{"compound": "orthorhombic Co-Pt-Ni compound CoPtNi", "space_group": "Imm2", "method": "r²SCAN", "mean density of states in a window of roughly ±0.2 eV centred on EF [states/eV per atom]": 0.753, "mean carrier speed at the Fermi energy [10⁵ m/s]": 3.802, "spin polarisation near the Fermi level [%]": -61.68, "highest spin moment of any atom [Bohr magnetons]": 2.045}
{"compound": "WMo2GeSi5", "space_group": "Cm", "system": "-3.6% uniaxial strain along [010]", "method": "r²SCAN", "mean density of states in a window of roughly ±0.2 eV centred on EF [states/eV per atom]": 0.077, "ΔE vs. the undeformed cell [meV/atom]": 26.48, "uniaxial normal stress (compression negative) [GPa]": -17.67}
{"compound": "WReO6", "space_group": "P4/mmm", "system": "+3% biaxial strain in the (110) plane", "method": "PBEsol", "mean density of states in a window of roughly ±0.2 eV centred on EF [states/eV per atom]": 0.183}
{"compound": "monoclinic SnGe (tin germanide)", "space_group": "Cm", "system": "(001) plane strained biaxially by +0.5%", "method": "PBE", "mean density of states in a window of roughly ±0.2 eV centred on EF [states/eV per atom]": 0.437, "ΔE vs. the undeformed cell [meV/atom]": 0.339, "average of the two in-plane principal stresses (tension taken as positive) [GPa]": 0.496}
{"compound": "tetragonal CuO (copper oxide)", "space_group": "P4₂/mmc", "system": "-1.2% strain applied along the [001] axis", "method": "PBE", "mean density of states in a window of roughly ±0.2 eV centred on EF [states/eV per atom]": 0.546, "mean carrier speed at the Fermi energy [10⁵ m/s]": 3.038, "ΔE vs. the undeformed cell [meV/atom]": 1.256, "uniaxial normal stress (compression negative) [GPa]": -2.765}
{"compound": "monoclinic Ga₂SeTe₂", "space_group": "C2/m", "method": "PBE+D3(BJ)", "mean density of states in a window of roughly ±0.2 eV centred on EF [states/eV per atom]": 0.343}
{"compound": "tetragonal Li₂MnCoAs₂ (lithium manganese cobalt arsenide)", "space_group": "P-4m2", "system": "(001) plane strained biaxially by +2.4%", "method": "PBE", "remark": "doubtful", "mean density of states in a window of roughly ±0.2 eV centred on EF [states/eV per atom]": 0.538, "spin polarisation near the Fermi level [%]": 3.32, "highest spin moment of any atom [Bohr magnetons]": 2.503, "ΔE vs. the undeformed cell [meV/atom]": 5.965, "average of the two in-plane principal stresses (tension taken as positive) [GPa]": 2.687}
{"compound": "trigonal TiSnO (titanium tin oxide)", "space_group": "P3m1", "method": "WC", "mean density of states in a window of roughly ±0.2 eV centred on EF [states/eV per atom]": 0.471, "mean carrier speed at the Fermi energy [10⁵ m/s]": 4.015}
{"compound": "hexagonal MgB (magnesium boride)", "space_group": "P6₃/mmc", "method": "r²SCAN", "mean density of states in a window of roughly ±0.2 eV centred on EF [states/eV per atom]": 0.221, "mean carrier speed at the Fermi energy [10⁵ m/s]": 11.20}
{"compound": "trigonal Nb₂SSe₂Te", "space_group": "P3m1", "method": "LDA", "mean density of states in a window of roughly ±0.2 eV centred on EF [states/eV per atom]": 1.019}
{"compound": "MnP-type VAs", "space_group": "Pnma", "system": "(010) plane strained biaxially by +1%", "method": "PBE", "mean density of states in a window of roughly ±0.2 eV centred on EF [states/eV per atom]": 0.622, "ΔE vs. the undeformed cell [meV/atom]": 2.390, "average of the two in-plane principal stresses (tension taken as positive) [GPa]": 2.550}
{"compound": "tetragonal perovskite PbVO₃", "system": "(110) plane strained biaxially by -0.8%", "method": "PBEsol", "mean density of states in a window of roughly ±0.2 eV centred on EF [states/eV per atom]": 0.445, "spin polarisation near the Fermi level [%]": 99.91, "highest spin moment of any atom [Bohr magnetons]": 0.960, "ΔE vs. the undeformed cell [meV/atom]": 1.305, "average of the two in-plane principal stresses (tension taken as positive) [GPa]": -1.299}
{"compound": "B2 CoFe", "method": "LDA", "mean density of states in a window of roughly ±0.2 eV centred on EF [states/eV per atom]": 0.858, "mean carrier speed at the Fermi energy [10⁵ m/s]": 3.352, "spin polarisation near the Fermi level [%]": -61.12, "highest spin moment of any atom [Bohr magnetons]": 2.612, "observed": "ordered moment = 2.9 μB (for Fe, ordered alloy, neutron diffraction and magnetometer)"}
{"compound": "orthorhombic In₄N₃As", "space_group": "Amm2", "system": "(010) plane strained biaxially by +2%", "method": "PBEsol", "mean density of states in a window of roughly ±0.2 eV centred on EF [states/eV per atom]": 0.124}
{"compound": "CoPb2TeO6", "space_group": "Fm-3m", "system": "+3% biaxial strain in the (001) plane", "method": "PBEsol", "remark": "not the ground state", "mean density of states in a window of roughly ±0.2 eV centred on EF [states/eV per atom]": 0.610, "spin polarisation near the Fermi level [%]": -97.71, "highest spin moment of any atom [Bohr magnetons]": 2.510, "observed": "unstrained CoPb2TeO6 (monoclinic ordered double perovskite, P21/c): ordered moment = 2.43 μB (for Co, 5 K, neutron powder diffraction)"}
{"compound": "tetragonal Mn₆RuPtN₂ (manganese ruthenium platinum nitride)", "space_group": "P4/mmm", "system": "(110) plane strained biaxially by -2%", "method": "PBE", "remark": "doubtful", "mean density of states in a window of roughly ±0.2 eV centred on EF [states/eV per atom]": 0.719, "spin polarisation near the Fermi level [%]": 14.49, "highest spin moment of any atom [Bohr magnetons]": 3.124, "ΔE vs. the undeformed cell [meV/atom]": 9.253, "average of the two in-plane principal stresses (tension taken as positive) [GPa]": -6.540}
{"compound": "monoclinic Ni₄GeSi₃", "space_group": "Pm", "method": "r²SCAN", "mean density of states in a window of roughly ±0.2 eV centred on EF [states/eV per atom]": 0.280}
{"compound": "Nb2CSb", "space_group": "P63/mmc", "system": "on the lattice of Nb2CAs", "method": "SCAN", "mean density of states in a window of roughly ±0.2 eV centred on EF [states/eV per atom]": 0.345}
{"compound": "rock-salt TiN", "space_group": "Fm-3m", "system": "+4.5% shear strain between [001] and [110]", "method": "LDA (VWN)", "mean density of states in a window of roughly ±0.2 eV centred on EF [states/eV per atom]": 0.424, "mean carrier speed at the Fermi energy [10⁵ m/s]": 6.944}
{"compound": "rhombohedral InFeO₃ (indium iron oxide)", "space_group": "R-3c", "method": "r²SCAN", "mean density of states in a window of roughly ±0.2 eV centred on EF [states/eV per atom]": 0.331, "spin polarisation near the Fermi level [%]": -29.08, "highest spin moment of any atom [Bohr magnetons]": 3.915}
{"compound": "Si2CGe", "space_group": "P-4m2", "method": "PBEsol", "mean density of states in a window of roughly ±0.2 eV centred on EF [states/eV per atom]": 0.222, "mean carrier speed at the Fermi energy [10⁵ m/s]": 5.208}
{"compound": "tetragonal TaWC₂ (tantalum tungsten carbide)", "space_group": "P4/mmm", "method": "r²SCAN", "mean density of states in a window of roughly ±0.2 eV centred on EF [states/eV per atom]": 0.389, "mean carrier speed at the Fermi energy [10⁵ m/s]": 8.561}
{"compound": "tetragonal MoO₂", "system": "under 5 GPa pressure, initially orthorhombic Pnnm", "method": "LDA", "mean density of states in a window of roughly ±0.2 eV centred on EF [states/eV per atom]": 1.004, "spin polarisation near the Fermi level [%]": 29.66, "highest spin moment of any atom [Bohr magnetons]": 1.107}
{"compound": "PdNiB2", "space_group": "Pmn21", "method": "PBE", "mean density of states in a window of roughly ±0.2 eV centred on EF [states/eV per atom]": 0.381}
{"compound": "Ba2TiPbO6", "space_group": "P4/mmm", "method": "RPBE", "remark": "doubtful", "mean density of states in a window of roughly ±0.2 eV centred on EF [states/eV per atom]": 0.042}
{"compound": "cubic Eu-Hg-Al compound Eu₂HgAl", "space_group": "Fm-3m", "method": "PBE", "remark": "doubtful", "mean density of states in a window of roughly ±0.2 eV centred on EF [states/eV per atom]": 1.613, "spin polarisation near the Fermi level [%]": 57.02}
{"compound": "tetragonal SrNi₂As₂ (strontium nickel arsenide)", "space_group": "I4/mmm", "system": "(001) plane strained biaxially by +3%", "method": "r²SCAN", "mean density of states in a window of roughly ±0.2 eV centred on EF [states/eV per atom]": 0.521, "ΔE vs. the undeformed cell [meV/atom]": 10.68, "average of the two in-plane principal stresses (tension taken as positive) [GPa]": 3.241}
{"compound": "monoclinic MoReSe₄ (molybdenum rhenium selenide)", "space_group": "Cm", "method": "r²SCAN+D3(BJ)", "mean density of states in a window of roughly ±0.2 eV centred on EF [states/eV per atom]": 0.445}
{"compound": "orthorhombic Ag-Cu-Cd compound AgCuCd", "space_group": "Imma", "system": "-1.5% strain applied along the [001] axis", "method": "PBEsol", "mean density of states in a window of roughly ±0.2 eV centred on EF [states/eV per atom]": 0.341, "ΔE vs. the undeformed cell [meV/atom]": 0.547, "uniaxial normal stress (compression negative) [GPa]": -0.656}
{"compound": "tetragonal BiRuO₃ (bismuth ruthenium oxide)", "space_group": "P4mm", "system": "at p = 20 GPa", "method": "r²SCAN+rVV10", "mean density of states in a window of roughly ±0.2 eV centred on EF [states/eV per atom]": 0.504}
{"compound": "WVS4", "space_group": "P-6m2", "system": "-1% biaxial strain in the (0001) plane", "method": "PBE", "mean density of states in a window of roughly ±0.2 eV centred on EF [states/eV per atom]": 0.289, "spin polarisation near the Fermi level [%]": -33.20, "highest spin moment of any atom [Bohr magnetons]": 0.861}
{"compound": "trigonal HfNbCrN₃ (hafnium niobium chromium nitride)", "space_group": "P3m1", "system": "-1% strain applied along the [0001] axis", "method": "PBE", "mean density of states in a window of roughly ±0.2 eV centred on EF [states/eV per atom]": 0.347, "spin polarisation near the Fermi level [%]": -6.35, "highest spin moment of any atom [Bohr magnetons]": 2.241}